At the HSE06 level, In₄Ga₃AlAs₈ (space group P-4m2) (uniaxial [110] strain of +3%, laterally clamped) shows a mean nearest-neighbour distance of 2.544 Å, a shortest In–neighbor distance in the first coordination shell of 2.640 Å and a longest In–X distance (X = first-shell neighbor) of 2.643 Å.
At the PBEsol level, Ta₈NiC₄S₈ (space group R-3m) (-0.5% (0001) biaxial strain) shows a net spin moment of 0.03 Bohr magnetons per atom.
According to OFR2, Ti₅Al₂C₃ (space group R-3m) has an electronic density of states near the Fermi level (within about 0.2 eV) of 0.333 states/eV per atom.
According to LDA, Y₇In₂Se₃ (space group C2/m) (-1.5% (001) biaxial strain) (remark: doubtful: the average over energy may be far from the value at the Fermi level itself, and can even change the other way) has an electronic density of states near the Fermi level (within about 0.4 eV) of 0.894 states/eV per atom.
According to HSE06, CdGeS₂ (space group P4/mmm) (in the MgGeS₂ lattice) has a computed energy band gap of 0.00 eV.
According to PBEsol, Sb₄SiSe₈ (space group F-43m) has a direction-averaged hole mass mh (harmonic mean) of 0.520 m₀.
At the PBEsol level, Zn₂Pb₂GeO₈ (space group C2/m) shows an enthalpy of formation of -1.18 eV/atom.
At the PBEsol+DMFT level, corundum-type Ti2O3 (space group R-3c) (+1.5% uniaxial strain along [1-100]) shows a largest screened d-shell local moment in the paramagnetic phase of 0.157 μ_B, a largest instantaneous d-shell magnetic moment of 1.328 μ_B and a quasiparticle mass renormalization of 1.361.
At the SevenNet-0 (machine-learned potential) level, Cu₂CoSn (space group F-43m) shows a c11 of 119.9 GPa, a c12 of 140.5 GPa and a c44 of 38.21 GPa.
At the HSE06+D3 level, C₅H₃ClN₂O₂ (space group P1) (external pressure of 4 GPa) shows a lattice parameter a of 3.474 Å, a cell length b of 5.569 Å, a c-axis length of 6.766 Å, a crystal density of 2.073 g cm⁻³ and a mean nearest-neighbour distance of 1.221 Å. As measured, C5H3ClN2O2 (P1) has a = 3.76, b = 5.864, c = 7.019 Å (single crystal, 100 K, single-crystal X-ray diffraction, on the paper's own axes).
At the r2SCAN level, CdCuO₂ (space group I-42d) shows an enthalpy of formation of -0.82 eV/atom.
At the r2SCAN level, CsScH₂P₂O₈ (space group P2₁/c) (under uniaxial strain of +3% in the [100] direction) shows a strain energy of 3.232 meV atom⁻¹ and a longitudinal stress in uniaxial tension (+) or compression (−) of 2.737 GPa.
At the vdW-DF2 level, lithium nitridoferrate(II) (space group Immm) (remark: doubtful: this method may have relaxed the cell to another structure than the given one) shows an electronic density of states near the Fermi level (within about 0.2 eV) of 0.413 states/eV per atom, a spin polarization P close to the Fermi level of 35.31 % and a maximum local spin moment of 1.689 μ_B.
According to r2SCAN, Ir₄PdNi (space group Amm2) has an electronic density of states near the Fermi level (within about 0.2 eV) of 1.393 states/eV per atom.
According to r2SCAN, Hf₂Ir₂Co₂InGa (space group P-4m2) (+2% (001) biaxial strain) has an electronic density of states near the Fermi level (within about 0.2 eV) of 0.591 states/eV per atom and a ⟨σ∥⟩ (tension positive) of 6.854 GPa.
According to MACE-MPA-0 (machine-learned potential), SrYMg₄Pt₂ (space group Amm2) (uniaxial [100] strain of +2%, laterally clamped) has a strain energy of 2.297 meV atom⁻¹ and a longitudinal stress in uniaxial tension (+) or compression (−) of 1.560 GPa.
At the r²SCAN+D3(BJ)-ATM level, C10H10Cl2ZnN6O2 (space group P-1) shows an average volume per atom of 10.2 Å3/atom.
At the GAM level, TiNbCo2Cu (space group Ama2) shows an enthalpy of formation of 0.11 eV/atom.
According to optB88-vdW, CsLiTeBr₄Cl₂ (space group C2) (external pressure of 2 GPa) (remark: doubtful) has a direction-averaged hole mass mh (harmonic mean) of 7.297 m₀.
According to r2SCAN, Pt₆Mn₅Cu (space group C2/m) (remark: not the ground state) has an electronic density of states near the Fermi level (within about 0.4 eV) of 0.449 states/eV per atom, a spin polarization P close to the Fermi level of -17.73 % and a maximum local spin moment of 4.148 μ_B.
At the r2SCAN level, Cr₂TaZrC₄ (space group P2/m) (in the Cr₂TaNbC₄ lattice) shows an aggregate compressional wave velocity VP of 7.992 km/s, a polycrystalline shear wave velocity of 4.782 km/s and an elastic-constant Debye temperature TD of 726.6 K.
At the MACE-MPA-0 (machine-learned potential) level, InYSe₂ (space group Cccm) shows an average volume per atom of 26.5 Å3/atom.
According to mTASK, SbOI (space group P4/nmm) has an optical transition energy (median) of 5.543 eV.
According to PBEsol, Sc4SbS2 (space group Cmcm) (-4.5% biaxial strain in the (001) plane) has an electronic density of states near the Fermi level (within about 0.4 eV) of 0.573 states/eV per atom, a strain energy of 36.82 meV atom⁻¹ and a ⟨σ∥⟩ (tension positive) of -6.775 GPa.
According to PBEsol, titanium carbide (space group P6₃/mmc) has an average volume per atom of 10.5 Å3/atom. As measured, TiC (Fm-3m) has a volume of 10.13 Å³/atom (diffraction).
According to LDA, 4H-tin disulfide (space group P6₃mc) has a threshold energy for strong absorption (10 per micrometer) of 2.422 eV, a 589 nm reflectivity of 30.06 %, a refractive index at 589 nm of 3.393, a k (589 nm) of 0.328, a refractive index at 193 nm of 2.324 and a k (193 nm) of 2.573. As measured, SnS2 (P-3m1) has a refractive index of 2.85 (at 589 nm, middle principal value).
At the PBEsol level, Ca₂LaRuO₆ (space group P-1) shows a net spin moment of 0.30 Bohr magnetons per atom.
According to LDA, Ti₂Au₂AlIn (space group P-4m2) has a c33 of 189.9 GPa, a c44 of 67.69 GPa, a ν (Hill average) of 0.320, an aggregate compressional wave velocity VP of 4.754 km/s, a polycrystalline shear wave velocity of 2.448 km/s and an elastic-constant Debye temperature TD of 306.8 K.
According to PBEsol, LaV₂O₆ (space group C2/m) (-1.5% (010) biaxial strain) has an average volume per atom of 14.7 Å3/atom.
According to PBEsol, CsKAu₂Cl₈ (space group C2) (shear strain of +3% between the [010] and [001] directions) (remark: doubtful) has a CBM effective mass of 5.01 m₀.
According to PBEsol, SrCr₂NiF₈ (space group Cmmm) has an electronic density of states near the Fermi level (within about 0.4 eV) of 0.446 states/eV per atom and a spin polarization P close to the Fermi level of 8.31 %.
At the rVV10 level, C₆H₆Se₄ (space group P2₁) shows a minimum optical phonon frequency ω_min at the Γ point (imaginary modes negative) of 28.34 1/cm.